Calculated properties

We ran r²SCAN on Na2LiRuF6 [P21/c] and found that its heat of formation is -2.61 eV atom⁻¹.
When chromium metaphosphate [P2$_{1}$/c] is calculated with r2SCAN+U, the compression modulus is 55 GPa.
When BaY2Zn6 [P6/mmm] is calculated with r²SCAN, the compression modulus is 55 GPa.
When PdPt$_{6}$Ag [Amm2] is calculated with r²SCAN, the number of 4d electrons per palladium atom in filled states is 9.3, the band center ε_4d − E$_{F}$ of occupied Pd states is -2.58 eV, the number of 5d electrons per platinum atom in filled states is 9.0, the band center ε_5d − E$_{F}$ of occupied Pt states is -3.13 eV, the number of 4d electrons per silver atom in filled states is 9.8 and the band center ε_4d − E$_{F}$ of occupied Ag states is -4.26 eV.
When Fe$_{6}$CoGe [P4/mmm] is calculated with r²SCAN, the CIELAB lightness L* is 79, the CIELAB a* is 0.00, the colour coordinate b* is 3 and the chroma in the CIE L*a*b* colour space is 3.
We ran r2SCAN+U shifted to the HSE06 gap on Ca3CoAl4O10 [Pca21] and found that its long-wavelength index of refraction is 1.70, its optical permittivity ε$_{opt}$ is 2.89, its index of refraction n for 589 nm light is 1.72, its optical anisotropy Δn in the long-wavelength limit is 0.009, its birefringence value (Δn) at λ = 589 nm is 0.009 and its Abbe number V$_{d}$ is 46.
When Y$_{6}$C$_{3}$SeS$_{2}$ [C2/m] is calculated with r²SCAN, the average Bader volume per Y atom is 14.4 Å3, the average Bader volume per C atom is 21.2 Å3, the average Bader volume per Se atom is 29.1 Å3 and the average Bader volume per S atom is 27.1 Å3.
We ran r²SCAN on Ir3ZnIn2 [P4/mmm] and found that its mean Bader effective charge Q$_{B}$ of Ir is -0.82 e, its mean Bader effective charge Q$_{B}$ of Zn is 0.62 e and its mean Bader effective charge Q$_{B}$ of In is 0.92 e.
When Gd$_{3}$Ni$_{19}$B$_{10}$ [C2/m] is calculated with r²SCAN, the shortest B–B bond length is 1.80 Å, the Ni–B nearest-neighbor distance is 2.03 Å, the Gd–Ni nearest-neighbor distance is 2.78 Å and the Gd–B nearest-neighbor distance is 2.79 Å.
We ran r²SCAN on Fe$_{4}$Ni$_{15}$Ge [P4/mmm] and found that its average Bader volume per Fe atom is 10.1 Å3, its average Bader volume per Ni atom is 11.0 Å3 and its average Bader volume per Ge atom is 12.5 Å3.
When SrCr2(P2O7)2 [P-1] is calculated with r2SCAN+U, the shear modulus G is 52.4 GPa, the E-modulus is 130 GPa, the negative ratio of transverse to axial strain is 0.24, the ρ$_{calc}$ is 3.58 g cm⁻³, the hydrostatic bulk modulus is 77.5 GPa and the elastic anisotropy (universal index) is 1.3.
We ran r2SCAN+rVV10 on C$_{7}$H$_{10}$O$_{5}$ [P1] and found that its electron effective mass for density of states calculations is 13 mₑ, its N$_{c}$ at 300 K is 1.2e+21 per cm³, its energy separation to the next conduction band is 0.43 eV, its m$_{h}$ is 20 mₑ, its m$_{h}$* (DOS) is 18 mₑ and its effective valence band density of states (300 K) is 1.9e+21 per cm³.
We ran r²SCAN on Cu$_{6}$OF$_{11}$ [P1] and found that its electronic density of states at the Fermi level N(E$_{F}$) is 0.060 per eV per atom.
When Cu2NiAlS4 [C2] is calculated with r²SCAN, the mean Bader effective charge Q$_{B}$ of Cu is 0.61 e, the mean Bader effective charge Q$_{B}$ of Ni is 0.77 e, the mean Bader effective charge Q$_{B}$ of Al is 2.32 e and the mean Bader effective charge Q$_{B}$ of S is -1.08 e.
We ran r²SCAN on Y$_{2}$Pd$_{2}$Sn [Immm] and found that its intensity reflection coefficient at 450 nm is 38 %, its intensity reflection coefficient at 550 nm is 50 %, its intensity reflection coefficient at 633 nm is 57 % and its intensity reflection coefficient at 650 nm is 59 %.
When Gd$_{6}$MnSi$_{2}$S$_{14}$ [P3] is calculated with r²SCAN, the magnetic moment per atom is 0.00 μB/atom.
When WTeSe [P$\bar{3}$m1] is calculated with r2SCAN+rVV10, the hole effective mass in the ab plane is 0.55 mₑ.
When Er$_{3}$Cu$_{4}$Ge$_{4}$ [Immm] is calculated with r²SCAN, the partial DOS of Er 5d states at E$_{F}$ per eV and Er atom is 0.30, the partial DOS of Cu 3d states at E$_{F}$ per eV and Cu atom is 0.080, the partial DOS of Ge 4s states at E$_{F}$ per eV and Ge atom is 0.011 and the partial DOS of Ge 4p states at E$_{F}$ per eV and Ge atom is 0.16.
We ran r²SCAN on Ag3(AsO4)2 [P21/c] and found that its shear modulus G is 24.7 GPa, its E-modulus is 66.8 GPa, its negative ratio of transverse to axial strain is 0.35, its ρ$_{calc}$ is 5.67 g cm⁻³, its hydrostatic bulk modulus is 73.6 GPa and its elastic anisotropy (universal index) is 0.37.
When Ca2ScAlSe5 [Cmc21, #36] is calculated with r²SCAN, the stiffness coefficient c$_{44}$ is 24.2 GPa, the stiffness coefficient c$_{55}$ is 30.1 GPa and the stiffness coefficient c$_{66}$ is 28.0 GPa.
When CrFeAs$_{4}$ [P2/m] is calculated with r²SCAN, the heat of formation is -0.18 eV atom⁻¹.
We ran r2SCAN+rVV10 on Tl$_{3}$Dy$_{3}$PaS$_{8}$ [R$\bar{3}$m] (remark: 4f levels left out) and found that its E above hull is 31 meV atom⁻¹, its ρ$_{calc}$ is 6.38 g cm⁻³ and its net magnetic moment excluding 4f moments is 1 μB per formula unit.
We ran r2SCAN+rVV10 on Tl3Ba2USe6 [C2/m, #12] and found that its calculated minimum direct band gap is 1.32 eV and its calculated band gap in the presence of spin-orbit coupling is 1.15 eV.
We ran r²SCAN on CaYNi$_{4}$ [F$\bar{4}$3m] and found that its interband contribution to ε$_{2}$ at 3 eV is 11 and its interband contribution to ε$_{2}$ at 5 eV is 6.2.
When Sc$_{2}$Pt$_{9}$Ge [P4/mmm] is calculated with r²SCAN, the absorption cross section per unit volume of a small sphere in water from 400 to 700 nm is 8.4 μm²/μm³ and the absorption cross section per unit volume of a small sphere in water from 700 to 1350 nm is 3.5 μm²/μm³.
When ordered GeSe$_{0.75}$S$_{0.25}$ [Pmn2$_{1}$] is calculated with HSE06, the calculated E$_{g}$ is 1.17 eV. Experiment gives GeSe0.75S0.25 (alloy, Pnma) a band gap of 1.27 eV (nanostructure, diffuse reflectance).
When Sr$_{4}$Cu$_{3}$Ga [Pmm2] is calculated with r²SCAN, the real part of the dielectric function at 633 nm is -5.5 and the imaginary dielectric function ε$_{2}$(633 nm) is 8.9.
We ran r2SCAN+rVV10 on VSbF10 [P-1] and found that its stiffness coefficient c$_{44}$ is 3.7 GPa, its stiffness coefficient c$_{55}$ is 5.7 GPa, its stiffness coefficient c$_{66}$ is 5.7 GPa, its stiffness coefficient c$_{14}$ is 1.1 GPa, its stiffness coefficient c$_{15}$ is -0.3 GPa and its stiffness coefficient c$_{16}$ is -0.2 GPa.
We ran r²SCAN on Ag$_{5}$AuF$_{2}$ [I4/mmm] and found that its calculated band gap in the presence of spin-orbit coupling is 0.00 eV.
We ran r²SCAN on BaPtAg$_{2}$In$_{4}$ [R$\bar{3}$m] and found that its DOS at E$_{F}$ with SOC is 0.38 per eV per atom.
When Rh2GeP [P21/c] is calculated with r²SCAN, the plasma frequency is 2.79 eV, the r.m.s. Fermi speed is 5.45 ×10⁵ m/s, the resistivity–mean free path product (ρλ) is 36.3 ×10⁻¹⁶ Ω m², the minimum plasma frequency is 2.03 eV, the maximum plasma energy ħω_p is 3.62 eV and the resistivity × MFP along the best axis is 23.2 ×10⁻¹⁶ Ω m².
We ran r2SCAN+rVV10 on CaYCuTe2Se [Cmcm] and found that its compression modulus is 52 GPa.